* AlAsBSb (R3m): DFT (LDA) elastic constant C13 36.23 GPa, elastic constant C33 199.4 GPa, elastic constant C44 48.22 GPa
* MgO6Si2Zn (R3): DFT-PBEsol elastic constant C13 83.31 GPa, elastic constant C33 321.6 GPa, elastic constant C44 64.60 GPa, Poisson's ratio (Hill average) 0.282, longitudinal speed of sound in a polycrystal 8.606 km/s, transverse speed of sound in a polycrystal 4.738 km/s
* Li6ZnS4 (P63mc): DFT-PBEsol elastic constant C13 21.22 GPa, elastic constant C33 76.05 GPa, elastic constant C44 15.34 GPa, Poisson's ratio (Hill average) 0.351, longitudinal speed of sound in a polycrystal 5.162 km/s, transverse speed of sound in a polycrystal 2.470 km/s
* C2SiZr (P3m1): DFT-PBE elastic constant C13 97.21 GPa, elastic constant C33 322.2 GPa, elastic constant C44 0.95 GPa, Poisson's ratio (Hill average) 0.412
* Al2AsP (R3m): PBE+D3 elastic constant C13 38.05 GPa, elastic constant C33 155.0 GPa, elastic constant C44 39.26 GPa, Poisson's ratio (Hill average) 0.257, Vickers hardness (empirical estimate) 6.726 GPa, longitudinal speed of sound in a polycrystal 6.700 km/s
* In2SSe (P-6m2): PBE+D3(BJ) elastic constant C13 12.48 GPa, elastic constant C33 36.40 GPa, elastic constant C44 10.76 GPa
* CaMg2Sb2 (P-3m1): r2SCAN+D4 elastic constant C13 22.30 GPa, elastic constant C33 76.60 GPa, elastic constant C44 31.68 GPa, Poisson's ratio (Hill average) 0.223, longitudinal speed of sound in a polycrystal 4.655 km/s, transverse speed of sound in a polycrystal 2.780 km/s; vs experimental value: longitudinal speed of sound 4.33 km/s (polycrystal), transverse speed of sound 2.716 km/s (polycrystal)
* Cd5S2Se2Te (I-4m2): DFT-PBEsol elastic constant C13 46.68 GPa, elastic constant C33 62.10 GPa, elastic constant C44 22.01 GPa
* AgCu3O2 (R-3m): AM05 elastic constant C13 88.89 GPa, elastic constant C33 130.8 GPa, elastic constant C44 2.73 GPa, Poisson's ratio (Hill average) 0.457, longitudinal speed of sound in a polycrystal 3.958 km/s, transverse speed of sound in a polycrystal 1.118 km/s
* Cd4HgSe5 (I-4m2): PBEsol+D3(BJ) elastic constant C13 52.05 GPa, elastic constant C33 65.79 GPa, elastic constant C44 19.74 GPa, Poisson's ratio (Hill average) 0.392, longitudinal speed of sound in a polycrystal 3.479 km/s, transverse speed of sound in a polycrystal 1.469 km/s
* NiAl (P4/mmm), on the lattice of TiAl: DFT-PBE elastic constant C13 -0.20 GPa, elastic constant C33 46.64 GPa, elastic constant C44 13.43 GPa, largest spin moment on one atom 0.000 μB, Poisson's ratio (Hill average) 0.190, longitudinal speed of sound in a polycrystal 3.621 km/s; vs experimental value: unstrained NiAl (Pm-3m): Poisson's ratio 0.313 (298 K)
* SSeZr (P3m1): PBE+D3(BJ) elastic constant C13 9.85 GPa, elastic constant C33 49.22 GPa, elastic constant C44 14.00 GPa, Poisson's ratio (Hill average) 0.214
* F4GaRb (I-4m2): DFT-PBE elastic constant C13 8.10 GPa, elastic constant C33 20.62 GPa, elastic constant C44 4.63 GPa, Poisson's ratio (Hill average) 0.318, longitudinal speed of sound in a polycrystal 2.654 km/s, transverse speed of sound in a polycrystal 1.372 km/s
* Ag2O (P-3m1), lattice fixed to that of Ag2F: DFT-PBE elastic constant C13 30.36 GPa, elastic constant C33 71.50 GPa, elastic constant C44 10.30 GPa, Poisson's ratio (Hill average) 0.355, longitudinal speed of sound in a polycrystal 3.003 km/s, transverse speed of sound in a polycrystal 1.425 km/s
* GaN4Sc3 (R-3m): DFT-PBE elastic constant C13 88.78 GPa, elastic constant C33 411.9 GPa, elastic constant C44 95.52 GPa, Poisson's ratio (Hill average) 0.261, longitudinal speed of sound in a polycrystal 8.462 km/s, transverse speed of sound in a polycrystal 4.812 km/s
* Mg3Se4Zn (P-6m2): DFT-PBEsol elastic constant C13 32.84 GPa, elastic constant C33 84.15 GPa, elastic constant C44 25.95 GPa
* LiPd (P-6m2): DFT-PBEsol elastic constant C13 39.76 GPa, elastic constant C33 138.1 GPa, elastic constant C44 23.40 GPa, Poisson's ratio (Hill average) 0.317, longitudinal speed of sound in a polycrystal 4.550 km/s, transverse speed of sound in a polycrystal 2.356 km/s
* D022 Al3Ti (I4/mmm): DFT-PBEsol elastic constant C13 48.88 GPa, elastic constant C33 227.3 GPa, elastic constant C44 98.19 GPa, Poisson's ratio (Hill average) 0.176, longitudinal speed of sound in a polycrystal 8.262 km/s, transverse speed of sound in a polycrystal 5.180 km/s; vs experimental value: C13 45.5 GPa (tetragonal, single crystal), C33 217.5 GPa (tetragonal, single crystal), C44 92 GPa (tetragonal, single crystal), Poisson's ratio 0.16 (single crystal)
* GaN2Y (R-3m): DFT-PBEsol elastic constant C13 100.3 GPa, elastic constant C33 345.0 GPa, elastic constant C44 62.28 GPa, Poisson's ratio (Hill average) 0.385, longitudinal speed of sound in a polycrystal 6.149 km/s, transverse speed of sound in a polycrystal 2.655 km/s
* Al5As2P3 (I-4m2): DFT-PBE elastic constant C13 56.13 GPa, elastic constant C33 115.7 GPa, elastic constant C44 56.41 GPa, Poisson's ratio (Hill average) 0.258, Vickers hardness (empirical estimate) 6.654 GPa, longitudinal speed of sound in a polycrystal 6.869 km/s
* Ag3Cu3N2 (P-4m2): DFT-PBE elastic constant C13 50.00 GPa, elastic constant C33 159.1 GPa, elastic constant C44 10.13 GPa, Poisson's ratio (Hill average) 0.379, longitudinal speed of sound in a polycrystal 4.275 km/s, transverse speed of sound in a polycrystal 1.890 km/s
* AuIn (P4/mmm), started as P4/mmm: DFT-PBEsol elastic constant C13 89.32 GPa, elastic constant C33 156.4 GPa, elastic constant C44 22.13 GPa, Poisson's ratio (Hill average) 0.416, longitudinal speed of sound in a polycrystal 3.156 km/s, transverse speed of sound in a polycrystal 1.194 km/s
* Ga2SeTe (R3m): r2SCAN+D3(BJ) elastic constant C13 9.52 GPa, elastic constant C33 29.56 GPa, elastic constant C44 9.53 GPa, Poisson's ratio (Hill average) 0.231
* Al3O8ScZn2 (R-3m): DFT-PBEsol elastic constant C13 108.5 GPa, elastic constant C33 377.0 GPa, elastic constant C44 82.28 GPa, Poisson's ratio (Hill average) 0.284, longitudinal speed of sound in a polycrystal 8.287 km/s, transverse speed of sound in a polycrystal 4.550 km/s
* ZrN (P63/mmc), on the lattice of NbN: DFT-PBEsol elastic constant C13 276.8 GPa, elastic constant C33 724.5 GPa, elastic constant C44 191.8 GPa, Poisson's ratio (Hill average) 0.286, longitudinal speed of sound in a polycrystal 9.120 km/s, transverse speed of sound in a polycrystal 4.993 km/s; vs experimental value: unstrained ZrN (Fm-3m): Poisson's ratio 0.22 (sound velocity)
* CuFGeP (P4/mmm), lattice fixed to that of SnCuPF: DFT-PBEsol elastic constant C13 30.37 GPa, elastic constant C33 242.1 GPa, elastic constant C44 29.02 GPa, Poisson's ratio (Hill average) 0.201, longitudinal speed of sound in a polycrystal 4.314 km/s, transverse speed of sound in a polycrystal 2.640 km/s
* AlB2-type B2Y: rev-vdW-DF2 elastic constant C13 82.99 GPa, elastic constant C33 338.6 GPa, elastic constant C44 165.0 GPa, Poisson's ratio (Hill average) 0.149, longitudinal speed of sound in a polycrystal 8.520 km/s, transverse speed of sound in a polycrystal 5.472 km/s
* GaInN4Y2 (P-42m): DFT-PBE elastic constant C13 102.3 GPa, elastic constant C33 147.2 GPa, elastic constant C44 40.93 GPa
* ClHNa2 (R-3m): DFT-PBE elastic constant C13 11.51 GPa, elastic constant C33 42.32 GPa, elastic constant C44 13.91 GPa, Poisson's ratio (Hill average) 0.261, longitudinal speed of sound in a polycrystal 4.620 km/s, transverse speed of sound in a polycrystal 2.626 km/s
* AlC2Ti (P4/mmm): DFT-r2SCAN elastic constant C13 139.1 GPa, elastic constant C33 377.3 GPa, elastic constant C44 103.0 GPa, Poisson's ratio (Hill average) 0.277, longitudinal speed of sound in a polycrystal 9.686 km/s, transverse speed of sound in a polycrystal 5.381 km/s
* Al2CuNi (P4/mmm): DFT-PBEsol elastic constant C13 131.0 GPa, elastic constant C33 190.1 GPa, elastic constant C44 117.6 GPa, Poisson's ratio (Hill average) 0.301, longitudinal speed of sound in a polycrystal 6.406 km/s, transverse speed of sound in a polycrystal 3.418 km/s
* Al4TeSe2S (P3m1): PBE+D3(BJ) elastic constant C13 9.90 GPa, elastic constant C33 36.64 GPa, elastic constant C44 9.01 GPa